Simulation summary

## tetragonal SrLaAlO4 (I4mm), n-type carriers
r2SCAN + SOC results
thermopower at 600 K for a doping level of 1e+18 cm⁻³: -538 uV/K
thermopower at 600 K for a doping level of 1e+19 cm⁻³: -341 uV/K
thermopower at 600 K for a doping level of 1e+20 cm⁻³: -159 uV/K
thermopower at 600 K for a doping level of 1e+21 cm⁻³: -46 uV/K

## stannite-type CuZn2GaSe4, temperature: 300 K
r2SCAN results
phonon thermal conductivity along the a axis: 9.1 W/(m·K)
lattice thermal conductivity along the b axis: 9.1 W/(m·K)
κL along c: 9.9 W/(m·K)

## monoclinic MnPO4 (C2/c)
r2SCAN+U results
rms displacement u_rms of Mn along [100] at T = 298 K: 0.079 Å
Mn rms displacement from equilibrium along b, ⟨u_b²⟩^(1/2), at 298 K: 0.064 Å
rms displacement of Mn along c at 298 K: 0.072 Å
rms displacement u_rms of P along [100] at T = 298 K: 0.061 Å
P rms displacement from equilibrium along b, ⟨u_b²⟩^(1/2), at 298 K: 0.057 Å
rms displacement of P along c at 298 K: 0.070 Å

## orthorhombic SrZnO2 (Pnma)
r2SCAN results
average linear thermal expansion coefficient at 300 K: 11.3 ×10⁻⁶ K⁻¹
mean αL (300–1000 K): 12.6 ×10⁻⁶ K⁻¹
mean linear CTE at 300 K (full QHA): 11.8 ×10⁻⁶ K⁻¹
mean Gruneisen coefficient γ(300 K): 1.35
thermal pressure slope αV·KT at 300 K: 3.4 MPa/K
zero-point volume expansion: 0.74 % of volume

## monoclinic Ag2CdSiSeS3 (Cm), hole carriers
HSE06 + SOC results
thermopower at 600 K for a doping level of 1e+18 cm⁻³: 668 uV/K
thermopower at 600 K for a doping level of 1e+19 cm⁻³: 469 uV/K
thermopower at 600 K for a doping level of 1e+20 cm⁻³: 273 uV/K
thermopower at 600 K for a doping level of 1e+21 cm⁻³: 104 uV/K

## YP3O9 (Cc)
r2SCAN results
volume: 14.7 Å^3/atom
experiment: YP3O9 (P21/m): volume 14.33 Å³/atom (diffraction)

## rhombohedral LaMoN3 (R3c)
r2SCAN results
remark: signs depend on the cell's orientation
linear electro-optic coefficient r33: -13.7 pm/V
linear electro-optic coefficient r51: -13.3 pm/V
linear electro-optic coefficient r13: -4.79 pm/V
linear electro-optic coefficient r22: -4.06 pm/V

## orthorhombic K2LiInAs2 (Cmce), temperature: 300 K
r2SCAN+rVV10 results
frequency at 50% cumulative lattice thermal conductivity for 100 nm grains: 46 cm-1
frequency at 90% cumulative lattice thermal conductivity for 100 nm grains: 97 cm-1

## trigonal Bi4SnS7 (P-3m1), hole carriers
HSE06 + SOC results
thermopower at 300 K for a doping level of 1e+18 cm⁻³: 680 uV/K
thermopower at 300 K for a doping level of 1e+19 cm⁻³: 482 uV/K
thermopower at 300 K for a doping level of 1e+20 cm⁻³: 289 uV/K
thermopower at 300 K for a doping level of 1e+21 cm⁻³: 111 uV/K

## orthorhombic Ni3(AsO4)2 (Cmce), temperature: 600 K
r2SCAN+U results
lattice component of thermal conductivity (κl): 7.0 W/(m·K)
isotopically pure lattice thermal conductivity: 7.0 W/(m·K)
phonon thermal conductivity for a grain size of 100 nm: 4.9 W/(m·K)
phonon thermal diffusivity Dph: 2.0 mm²/s
isochoric volumetric heat capacity: 3.59 MJ/(m³ K)
heat-capacity-weighted relative anharmonic linewidth (% of phonon frequency): 3.0

## alpha-GeS, hole carriers
r2SCAN + SOC results
thermopower at 300 K for a doping level of 1e+18 cm⁻³: 518 uV/K
thermopower at 300 K for a doping level of 1e+19 cm⁻³: 322 uV/K
thermopower at 300 K for a doping level of 1e+20 cm⁻³: 143 uV/K
thermopower at 300 K for a doping level of 1e+21 cm⁻³: 67 uV/K

## orthorhombic BaSrZnP2 (Cmc21)
r2SCAN results
RMS displacement per Cartesian direction of P atoms at 0 K: 5.2 pm
RMS displacement per Cartesian direction of P atoms at 300 K: 9.3 pm
RMS displacement per Cartesian direction of Zn atoms at 0 K: 5.0 pm
RMS displacement per Cartesian direction of Zn atoms at 300 K: 11.4 pm
RMS displacement per Cartesian direction of Sr atoms at 0 K: 4.2 pm
RMS displacement per Cartesian direction of Sr atoms at 300 K: 9.4 pm